Benchmark for HfRhSn (P-62c)

Lattice constant c. Calculations give 7.219 Å with r²SCAN. In the lab it is 7.148 Å (single crystal, single-crystal X-ray diffraction).

Lattice constant a. Calculations give 7.326 Å with r²SCAN. Experiment gives 7.32 Å (single crystal, single-crystal X-ray diffraction).